Simulation summary

[r2SCAN] Hf5Pd25Te8 in I4/m, no. 87: net magnetization = 0.00 Bohr magnetons per atom
[the study of a defect (r2SCAN, against HSE06's band edges)] Tl2InAlP4 in I-4, no. 82, indium-on-thallium antisite (In_Tl): defect formation energy at mid-gap under the most favorable growth conditions = -0.42 eV
[the RPA on formation and cohesion (on r2SCAN's orbitals)] HfSiO4 in I41/amd: RPA energy of formation ΔEf = -3.45 eV/atom, RPA cohesive energy = 6.89 eV/atom; vs measured: formation enthalpy -2050 kJ/mol (powder, 298 K, drop solution calorimetry)
[r2SCAN+rVV10] Ca2MgSn3Te6 in P-3m1, no. 164, (01-14) face: surface formation energy = 0.39 J m⁻²